Simulation summary

A neutral vacant Br site (site 1 of 2) in tetragonal CsCuBr3 (cesium tribromocuprate(II)) in I4/mmm (supercell size: 30 atoms) was studied in r2SCAN+D4 (remark: doubtful), where its net spin magnetisation per cell equals 1.02 Bohr magnetons.
tetragonal Fe4Ge2Lu in P42/mnm was studied in r²SCAN, where its DOS within ~0.4 eV of EF equals 0.683 states/eV per atom, its DOS spin polarization near EF equals -23.30 % and its largest atomic spin magnetic moment equals 2.364 Bohr magnetons. Measurements on it find an ordered moment of 0.44 μB (for Fe, in the low-temperature orthorhombic phase, by neutron diffraction).
The (001) surface of ScGa2AlO6 in C2/c (7.7 Å film) was studied in BEEF-vdW, where its ionisation energy equals 6.73 eV.
Te replacing Se in tetragonal Cd3S4Se2Zn3 in P-4m2 (substitution level 1/4) was studied in HSE06, where its calculated maximum gap around the Fermi energy equals 1.841 eV and its calculated E_LUMO − E_HOMO equals 1.841 eV.